Simulation summary

[PET-OMAD-S (machine-learned potential)] 3C-AlN: average lattice thermal conductivity at 300 K = 309.6 W/m·K, κ_l,avg (300 K, no isotope scattering) = 310.2 W/m·K; vs expt.: AlN (P63mc): thermal conductivity = 170 W/(m K) (packaging ceramic)
[PET-MAD-S 1.6 (machine-learned potential)] CaMg2As2 (P-3m1, trigonal): average lattice thermal conductivity at 300 K = 6.651 W/m·K, phonon thermal conductivity perpendicular to the c-axis at 300 K = 7.259 W/m·K, lattice thermal conductivity parallel to c (300 K) = 5.435 W/m·K, κ_l,avg (300 K, no isotope scattering) = 6.745 W/m·K
[PET-MAD-S 1.6 (machine-learned potential)] BN (F-43m), -1% biaxial strain in the (110) plane: average lattice thermal conductivity at 300 K = 908.6 W/m·K, κ_l,avg (300 K, no isotope scattering) = 1785 W/m·K; vs expt.: unstrained BN (cubic, F-43m): thermal conductivity = 760 W/(m K) (300 K)
[PET-OMat-S (machine-learned potential)] antifluorite Na2Te: average lattice thermal conductivity at 300 K = 2.845 W/m·K, κ_l,avg (300 K, no isotope scattering) = 2.866 W/m·K
[PBEsol] GaP: average lattice thermal conductivity at 300 K = 102.8 W/m·K, κ_l,avg (300 K, no isotope scattering) = 115.1 W/m·K; vs expt.: thermal conductivity = 0.8 W/(cm K)
[PBEsol] ZnSe, biaxially strained by +0.8% in the (001) plane: average lattice thermal conductivity at 300 K = 18.49 W/m·K, phonon thermal conductivity perpendicular to the c-axis at 300 K = 18.89 W/m·K, lattice thermal conductivity parallel to c (300 K) = 17.71 W/m·K, κ_l,avg (300 K, no isotope scattering) = 19.46 W/m·K; vs expt.: unstrained ZnSe (F-43m): thermal conductivity = 18 W/(m K) (300 K, CVD material), thermal conductivity = 19 W/(m K) (300 K)
[PET-MAD-S 1.6 (machine-learned potential)] AlBAs2 (R3m, rhombohedral): average lattice thermal conductivity at 300 K = 85.49 W/m·K, phonon thermal conductivity perpendicular to the c-axis at 300 K = 83.70 W/m·K, lattice thermal conductivity parallel to c (300 K) = 89.06 W/m·K, κ_l,avg (300 K, no isotope scattering) = 86.46 W/m·K
[PET-OMAD-S (machine-learned potential)] GaN, biaxially strained by +0.75% in the (0001) plane: average lattice thermal conductivity at 300 K = 189.8 W/m·K, phonon thermal conductivity perpendicular to the c-axis at 300 K = 191.8 W/m·K, lattice thermal conductivity parallel to c (300 K) = 185.9 W/m·K, κ_l,avg (300 K, no isotope scattering) = 250.4 W/m·K; vs expt.: GaN (P63mc): thermal conductivity = 2 W/(cm K) (single crystal, 1e+18 carriers per cm³, in the basal plane, 298 K, n-type, laser flash); unstrained GaN (P63mc): thermal conductivity = 200 W/(m K) (along c); unstrained GaN (hexagonal, P63mc): thermal conductivity = 210 W/(m K)
[PET-OMat-S (machine-learned potential)] zinc-blende BP (F-43m): average lattice thermal conductivity at 300 K = 416.6 W/m·K, κ_l,avg (300 K, no isotope scattering) = 465.4 W/m·K; vs expt.: thermal conductivity = 350 W/(m K) (300 K)
[PET-OMat-S (machine-learned potential)] NaLi7Se4 (P-43m): average lattice thermal conductivity at 300 K = 3.307 W/m·K, κ_l,avg (300 K, no isotope scattering) = 3.366 W/m·K
[PBEsol] ordered Cd0.5Hg0.5S (P3m1, trigonal), under 2 GPa pressure (remark: doubtful): average lattice thermal conductivity at 300 K = 1.319 W/m·K, phonon thermal conductivity perpendicular to the c-axis at 300 K = 1.475 W/m·K, lattice thermal conductivity parallel to c (300 K) = 1.006 W/m·K, κ_l,avg (300 K, no isotope scattering) = 1.331 W/m·K
[PET-OMAD-S (machine-learned potential)] zincblende CdS (F-43m, cubic), biaxially strained by +2.4% in the (001) plane: average lattice thermal conductivity at 300 K = 17.92 W/m·K, phonon thermal conductivity perpendicular to the c-axis at 300 K = 18.61 W/m·K, lattice thermal conductivity parallel to c (300 K) = 16.53 W/m·K, κ_l,avg (300 K, no isotope scattering) = 18.90 W/m·K; vs expt.: unstrained CdS (P63mc): thermal conductivity = 20 W/(m K) (283 K, handbook value); unstrained CdS (greenockite, P63mc): thermal conductivity = 14 W/(m K) (in the basal plane), thermal conductivity = 16 W/(m K) (along c)
[PET-OMAD-S (machine-learned potential)] rock-salt BaS (Fm-3m), at 3 GPa: average lattice thermal conductivity at 300 K = 8.214 W/m·K, κ_l,avg (300 K, no isotope scattering) = 8.275 W/m·K
[PET-MAD-S 1.6 (machine-learned potential)] MgBe2N2 (P-3m1): average lattice thermal conductivity at 300 K = 37.31 W/m·K, phonon thermal conductivity perpendicular to the c-axis at 300 K = 42.38 W/m·K, lattice thermal conductivity parallel to c (300 K) = 27.16 W/m·K, κ_l,avg (300 K, no isotope scattering) = 39.18 W/m·K
[PET-OMat-S+D3(BJ) (machine-learned potential)] CdCl2-type CdBr2 (R-3m): average lattice thermal conductivity at 300 K = 1.680 W/m·K, phonon thermal conductivity perpendicular to the c-axis at 300 K = 2.191 W/m·K, lattice thermal conductivity parallel to c (300 K) = 0.657 W/m·K, κ_l,avg (300 K, no isotope scattering) = 1.685 W/m·K
[PET-OMat-S (machine-learned potential)] antifluorite Li2Se (Fm-3m): average lattice thermal conductivity at 300 K = 8.571 W/m·K, κ_l,avg (300 K, no isotope scattering) = 9.184 W/m·K
[PET-MAD-S 1.6 (machine-learned potential)] AlPO4 (I-4, tetragonal), under 12 GPa pressure: average lattice thermal conductivity at 300 K = 15.68 W/m·K, phonon thermal conductivity perpendicular to the c-axis at 300 K = 14.23 W/m·K, lattice thermal conductivity parallel to c (300 K) = 18.58 W/m·K, κ_l,avg (300 K, no isotope scattering) = 15.70 W/m·K
[PET-MAD-S 1.6+D3(BJ) (machine-learned potential)] ordered Mg0.5Zn0.5S0.5Se0.5 (P3m1, trigonal), under 6 GPa pressure: average lattice thermal conductivity at 300 K = 10.67 W/m·K, phonon thermal conductivity perpendicular to the c-axis at 300 K = 11.32 W/m·K, lattice thermal conductivity parallel to c (300 K) = 9.358 W/m·K, κ_l,avg (300 K, no isotope scattering) = 11.27 W/m·K
[PBEsol] hexagonal Li3P (P63/mmc) (remark: doubtful): average lattice thermal conductivity at 300 K = 3.277 W/m·K, phonon thermal conductivity perpendicular to the c-axis at 300 K = 3.333 W/m·K, lattice thermal conductivity parallel to c (300 K) = 3.166 W/m·K, κ_l,avg (300 K, no isotope scattering) = 3.298 W/m·K
[PET-OMAD-S (machine-learned potential)] fluorite CaF2: average lattice thermal conductivity at 300 K = 8.867 W/m·K, κ_l,avg (300 K, no isotope scattering) = 8.912 W/m·K; vs expt.: thermal conductivity = 10 W/(m K) (fluorite, 273 K)
[PET-OMat-S (machine-learned potential)] rhombohedral KNbO3: average lattice thermal conductivity at 300 K = 7.985 W/m·K, phonon thermal conductivity perpendicular to the c-axis at 300 K = 8.069 W/m·K, lattice thermal conductivity parallel to c (300 K) = 7.817 W/m·K, κ_l,avg (300 K, no isotope scattering) = 8.024 W/m·K; vs expt.: KNbO3 (orthorhombic, Amm2): thermal conductivity = 4 W/(m K)
[PET-OMAD-S (machine-learned potential)] AlB3As4 (P-43m, cubic): average lattice thermal conductivity at 300 K = 87.38 W/m·K, κ_l,avg (300 K, no isotope scattering) = 89.28 W/m·K
[PET-OMat-S+D3(BJ) (machine-learned potential)] ordered In0.5Al0.5N (R3m, rhombohedral): average lattice thermal conductivity at 300 K = 86.29 W/m·K, phonon thermal conductivity perpendicular to the c-axis at 300 K = 95.31 W/m·K, lattice thermal conductivity parallel to c (300 K) = 68.25 W/m·K, κ_l,avg (300 K, no isotope scattering) = 87.41 W/m·K
[PET-OMAD-S (machine-learned potential)] RbLaS2 (R-3m, rhombohedral): average lattice thermal conductivity at 300 K = 2.070 W/m·K, phonon thermal conductivity perpendicular to the c-axis at 300 K = 2.157 W/m·K, lattice thermal conductivity parallel to c (300 K) = 1.896 W/m·K, κ_l,avg (300 K, no isotope scattering) = 2.075 W/m·K